Calculated properties

crystal, space group, system, functional, remark, atomic volume [Å³ per atom], observed
Al1 B6 N7, "Fmm2, orthorhombic", at 2 GPa, GFN1-xTB (tight binding), -, 9.2, -
alpha2-trititanium aluminide, -, +0.5% uniaxial strain along [0001], r2SCAN, -, 16.6, "unstrained Ti3Al (P63/mmc): volume 16.72 Å³/atom (300 K, diffraction)"
Al1 Ga2 O6 Sc1, "R3, rhombohedral", -, MACE-MPA-0 (machine-learned potential), -, 10.1, -
Nd2VCrO6, P4/mmm, -, SevenNet-l3i5 (machine-learned potential), -, 12.0, -
SiC (carborundum), "P3m1, trigonal", -, r2SCAN, -, 10.3, SiC (R3m): volume 10.36 Å³/atom (diffraction)
ordered Sb2Se0.5Te2.5, "P1, triclinic", -1% biaxial strain in the (010) plane, PBE+D3(BJ), doubtful: it relaxed to a cell whose proportions differ from the given one's by over 8%, 30.3, -
Bi1 Ge2 Sb1 Te5, "R3m, rhombohedral", -1% biaxial strain in the (0001) plane, LDA, -, 29.1, -
Ge1 Se1 Te1 Zn1, "P-6m2, hexagonal", -, rev-vdW-DF2, -, 30.4, -